Calculated properties

| formula | space group | system | functional | remark | result | experiment |
|---|---|---|---|---|---|---|
| Co2FeSi | Fm-3m | - | vdW-DF-cx | - | E_f -0.37 eV/atom | formation enthalpy = -154 kJ/mol, or -0.398 eV/atom (powder, 298 K, high-temperature direct synthesis calorimetry) |
| BaZnF4 | Cmc21 | - | revPBE+D3 | of the electrons alone, at long wavelengths | refractive index n 1.57; optical anisotropy Δn 0.0404 | refractive index = 1.5214 (at 589 nm, greatest principal value) |
| zinc-blende gallium monophosphide | F4̄3m, No. 216 | - | r2SCAN+D4 | - | E_f -0.52 eV/atom | formation enthalpy = -24.9 kcal/mol (sphalerite, 298 K, from cell with black phosphorus, emf) |
| vulcanite CuTe | Pmmn | - | AM05 | - | E_f -0.06 eV/atom | formation enthalpy = -6 kcal/mol (298 K) |
| SrIn2As2 | P63/mmc | - | r2SCANh | - | elastic stiffness c33 98.4 GPa; elastic stiffness c44 32.3 GPa; elastic stiffness c66 35.9 GPa | - |
| B1 baria | - | at the r2SCAN geometry | G0W0@HSE06 | - | calculated bandgap 4.30 eV | band gap = 4.2 eV (single crystal) |
| alpha-TeO2 | P41212 | - | LAK | - | cell length a 4.889 angstrom; c lattice constant 7.832 angstrom | a = 4.81, c = 7.613 Å (paratellurite, tetragonal) |
| magnesium gallium sulfide (MgGa₂S₄) | C2/c, No. 15 | - | DFT (r2SCAN) | - | static k value 9.3 | - |
| BaV₆O₁₁ | P6₃/mmc, No. 194 | - | optB86b-vdW | - | net magnetization 0.07 μB per atom | - |
| monoclinic MoO2 | P21/c | - | DFT (r2SCAN) | - | E_f -2.11 eV/atom | formation enthalpy = -587.9 kJ/mol, or -2.031 eV/atom (monoclinic, 298 K) |
| tistarite (dititanium trioxide) | - | - | vdW-DF2 | - | E_f -3.20 eV/atom | formation enthalpy = -1521 kJ/mol (298 K, Kubaschewski thermochemical tables) |
| ZnMoO4 | P-1 | - | DFT (PBEsol) | - | E_f -1.84 eV/atom | formation enthalpy = -1139.7 kJ/mol, or -1.9687 eV/atom |
| Ba₅In₄Te₄S₇ | Imm2, No. 44 | - | revPBE | - | E_f -1.29 eV/atom | - |
| L12 Cu3Au | Pm-3m | - | rev-vdW-DF2 | - | E_f -0.04 eV/atom | formation enthalpy = -29 kJ/mol, or -0.074 eV/atom (320 K) |
| chalcopyrite silver gallium ditelluride | - | - | revPBE+D3 | - | calculated direct band gap 0.47 eV | band gap = 1.32 eV (chalcopyrite, direct) |
| K₃GdF₆ | P2₁/c, No. 14 | - | revPBE+D3 | - | cell length a 6.442 angstrom; lattice constant b 6.698 angstrom; c lattice constant 11.144 angstrom; unit-cell angle β 124.37 ° | a = 6.376, b = 6.592 Å (single crystal, single-crystal X-ray diffraction, on the paper's own axes) |
| Bi₃O₄Cl | C2/c, No. 15 | - | r2SCAN+rVV10, corrected for spin-orbit coupling | - | calculated bandgap 2.65 eV | band gap = 3.16 eV (powder, optical absorption edge) |
| zinc-blende AlAs | F-43m | on the r2SCAN structure | G0W0@HSE06 | - | calculated direct band gap 3.32 eV | smallest direct gap = 2.95 eV (zincblende, 300 K) |
| BaMnO3 | P63mc | - | revPBE+D3 | the highest polar mode's | TO(Γ) frequency 584 cm^-1 | - |
| marcasite-type ruthenium diarsenide | - | - | r2SCAN+D4 | - | E_f -0.48 eV/atom | - |
| cobalt triphosphide skutterudite | - | - | DFT (r2SCAN) | - | bulk modulus B 158 GPa | bulk modulus = 152 GPa (skutterudite) |
| orthorhombic barium dibromide | Pnma, No. 62 | - | DFT (PBEsol) | - | volume per atom 32.8 Å3/atom | volume = 33.90 Å³/atom (diffraction) |
| cubic perovskite rubidium calcium trifluoride | - | - | rev-vdW-DF2 | - | bulk modulus B 52 GPa | bulk modulus = 50 GPa (295 K, high-pressure neutron powder diffraction) |
| melilite-type Ca₂ZnSi₂O₇ | - | - | DFT (PBE) | - | ion-clamped dielectric constant 3.04 | - |
| Ca₃Fe₂Si₃O₁₂ | Ia3̄d, No. 230 | - | rev-vdW-DF2 | - | aggregate shear modulus 79.5 GPa; polycrystalline elastic modulus E 201 GPa; isotropic transverse contraction ratio 0.267; elastic stiffness c11 260 GPa; elastic stiffness c12 86.2 GPa; elastic stiffness c13 86.2 GPa | shear modulus = 90 GPa (andradite garnet), C11 = 289 GPa (andradite, garnet, single crystal, 298 K, 96 mol% andradite), C12 = 92 GPa (andradite, garnet, single crystal, 298 K, 96 mol% andradite) |
| CeCoIn₅ | P4/mmm, No. 123 | - | HSEsol | - | spin moment per Ce atom 1.04 μB; spin moment per Co atom 1.77 μB | - |
| trigonal trimagnesium dibismuthide | - | - | B3LYP | - | cell length a 4.713 angstrom; c lattice constant 7.499 angstrom | a = 4.675, c = 7.416 Å (La2O3 type, low-temperature alpha form) |
| CsCl-type IrAl | - | - | PET-MAD (a learned potential that was trained on r2SCAN), at its own relaxed structure and not DFT's | - | volume per atom 13.5 Å3/atom | - |
| zinc-blende boron monophosphide | F4̄3m, No. 216 | - | PBE+D3 | - | longitudinal sound velocity 11.4 km s⁻¹; shear wave velocity 7.45 km s⁻¹; θD 1076 K | Debye temperature = 985 K |
| zinc-blende GaAs | F-43m | - | r2SCAN+D3 | - | static k value 13.3 | static permittivity = 12.9 (zincblende) |
| stannic fluoride (SnF₄) | I4/mmm, No. 139 | - | r2SCAN+D3 | - | volume per atom 12.9 Å3/atom | volume = 13.01 Å³/atom (diffraction) |
| γ-dinickel orthosilicate | - | - | MS2 | - | bulk modulus B 225 GPa | bulk modulus = 214 GPa (spinel (γ), 298 K, isothermal, K0' set to 4.0, X-ray diffraction) |